GGA-PBEsol predicts that tetragonal Zn$_2$AuBaSi (#107) has a density of states N(E) averaged over approximately E$_F$ ± 0.2 eV of 0.369 states/eV per atom, an isotropic shear modulus μ (Hill approximation) of 34.23 GPa, a Young's modulus (Voigt–Reuss–Hill average) of 88.86 GPa, a second-order elastic constant C$_{11}$ of 122.3 GPa, a second-order elastic constant C$_{12}$ of 34.15 GPa and a second-order elastic constant C$_{13}$ of 60.42 GPa. HISS gives trigonal MgCsSbBr$_6$ (#149) (at 6 GPa) an atomic volume of 30 Å^3/atom. r²SCAN gives tetragonal ordered In$_{0.25}$Al$_{0.75}$P (#115) (at 1 GPa) a calculated E$_g$ of 1.8 eV. GGA-PBEsol gives NiSi2 (Fm-3m) a density of states N(E) averaged over approximately E$_F$ ± 0.2 eV of 0.298 states/eV per atom, a Fermi-surface average of v$_F$ of 6.585 10⁵ m/s, a polarization-averaged intraband plasma energy of 5.542 eV and a direction-averaged ρλ of 12.83 10⁻¹⁶ Ω m². As measured, NiSi2 (Fm-3m) has a plasma energy of 4.6 eV. r²SCAN+SOC gives orthorhombic Y$_4$AsBiSb$_2$ (#65) (-3.6% biaxial strain in the (001) plane) a density of states N(E) averaged over approximately E$_F$ ± 0.2 eV of 0.139 states/eV per atom, an E$_{strain}$ of 33.57 meV per atom and an average in-plane stress (tensile positive) of -5.462 GPa. GGA-PBEsol predicts that trigonal Ir$_2$LaSrP$_2$ (#164) (remark: without LO-TO splitting) has a highest Γ-point phonon frequency of 342 cm-1. HSE gives rhombohedral ordered Ba$_{0.8}$Sr$_{0.2}$Te (#166) a calculated direct band gap of 2.800 eV. GGA-PBEsol predicts that La4O2TeS3 (Cm) has an electron band mass of 0.53 m₀. HSE gives Ca6MgCd3In2 (I4mm) (on the lattice of Ca6MgCd3Al2) a density of states N(E) averaged over approximately E$_F$ ± 0.4 eV of 0.472 states/eV per atom. HSE gives orthorhombic Pt$_4$CrV (#47) (+3% uniaxial strain along [010], other dimensions held) (remark: doubtful: the cells may be in different spin or electronic states, so their differences needn't come from the stated change) a net magnetization of 0.9 μ_B/atom. rVV10 predicts that monoclinic SnW$_2$S$_3$Se$_3$ (#8) (+1.6% biaxial strain in the (001) plane) (remark: without LO-TO splitting) has a highest Γ-point phonon frequency of 357 cm-1. WC predicts that monoclinic Al$_7$Ti (#10) (remark: doubtful) has a density of states N(E) averaged over approximately E$_F$ ± 0.2 eV of 0.513 states/eV per atom. HSE predicts that B2 PtAl (Pm-3m) (remark: without LO-TO splitting) has a highest Γ-point phonon frequency of 217 cm-1. HSE06+D3(BJ) gives 4H-stannic sulfide (+2% biaxial strain in the (0001) plane, other dimensions held) a calculated E$_g$ of 2.1 eV. When unstrained SnS2 (4-layer polytype, P63mc) is measured, the band gap is 2.22 eV (optical absorption). r²SCAN-L gives rhombohedral AgScSSe (#160) a directional harmonic mean hole mass ⟨1/m$_h$*⟩⁻¹ of 0.440 m₀. HSE predicts that 2H-Si$_{0.5}$Ge$_{0.5}$ has a calculated E$_g$ of 1.0 eV. When Si0.5Ge0.5 (alloy, amorphous) is measured, the optical gap is 1.43 eV (film, hydrogenated a-Si,Ge:H, about 50 at.% Ge, magnetron sputtered, Tauc plot). r²SCAN+rVV10 predicts that trigonal WTaSe$_2$Te$_2$ (#156) (-0.5% biaxial strain in the (0001) plane) has an a-axis lattice constant of 3.474 Å, a lattice parameter c of 13.65 Å, a theoretical density of 9.057 g/cm³, a mean nearest-neighbour distance of 2.627 Å, a min. Se–1NN distance of 2.559 Å and a longest Se bond length in the first coordination shell of 2.574 Å. GGA-PBEsol predicts that ScPd2ZnGa2 (P-3m1) has a lowest zone-centre optic mode frequency (negative when imaginary) of 60.68 cm-1. MACE-MPA-0 (machine-learned potential) gives tetragonal TcKRb$_2$O$_4$ (#82) an isotropic shear modulus μ (Hill approximation) of 7.93 GPa, a Young's modulus (Voigt–Reuss–Hill average) of 21.59 GPa, a second-order elastic constant C$_{11}$ of 60.58 GPa, a second-order elastic constant C$_{12}$ of 19.21 GPa, a second-order elastic constant C$_{13}$ of 20.30 GPa and a second-order elastic constant C$_{33}$ of 22.70 GPa. GGA-PBEsol predicts that orthorhombic AlInO$_3$ (#31) has a lowest zone-centre optic mode frequency (negative when imaginary) of -103.1 cm-1, an average high-frequency dielectric constant of 3.095 and a direction-averaged n(0) of 1.759. GGA-PBEsol predicts that rhombohedral ordered Mg$_{0.5}$Hg$_{0.5}$S (#166) has a second-order elastic constant C$_{44}$ of -0.50 GPa. r²SCAN gives orthorhombic Al$_2$CuAg (#25) (on the lattice of AgCuZn2) a mean nearest-neighbour distance of 2.630 Å and an average Al-site bond length (12 nearest neighbors) of 2.717 Å. HLE17 gives B2AsP (Cm) a calculated E$_g$ of 1.9 eV. r²SCAN gives orthorhombic ordered Na$_2$AgBr$_{0.5}$Cl$_{2.5}$ (#65) a theoretical density of 3.489 g/cm³, a mean nearest-neighbour distance of 2.793 Å, an a-axis lattice constant of 5.620 Å, a unit-cell edge length b of 17.03 Å, a lattice parameter c of 5.617 Å and an average bond length from Cl to its 6 closest atoms of 2.814 Å.